{"formula": "2H-tungsten ditelluride", "case": "under 1 GPa pressure", "xc": "rev-vdW-DF2", "median energy of the optical transitions [eV]": 3.287}
{"formula": "Hf2Ta3Bi4", "sg": "Cm", "xc": "GGA-PBEsol", "volume [Å³ per atom]": 22.8}
{"formula": "F₆HgPb", "sg": "R3̄", "case": "lattice fixed to that of HgRhF₆", "xc": "r²SCAN", "calculated smallest direct gap [eV]": 1.953}
{"formula": "LaMn2GeSi", "sg": "I4mm", "case": "+0.5% biaxial strain in the (001) plane", "xc": "AM05", "density of states within about 0.2 eV of the Fermi level [states/eV per atom]": 0.635, "spin polarisation near the Fermi level [%]": -13.32, "largest spin moment on one atom [μB]": 1.833}
{"formula": "Hf₃Ir₂Ru₄Zr₃", "sg": "P4/mmm", "xc": "HSEsol", "volume [Å³ per atom]": 16.8}
{"formula": "hafnium disulfide", "sg": "P6₃/mmc", "observed": "HfS2 (P-3m1): band gap 1.96 eV", "xc": "HSE12", "calculated band gap [eV]": 1.15}
{"formula": "C4Cl4S3", "sg": "P-1", "case": "at 2 GPa", "observed": "C4Cl4S3 (P-1) at ambient pressure: volume 21.18 Å³/atom (180 K, diffraction)", "xc": "HSE06+D3", "volume [Å³ per atom]": 19.1}
{"formula": "Y2TiIrSi2", "sg": "P-4m2", "xc": "OFR2", "volume [Å³ per atom]": 19.1}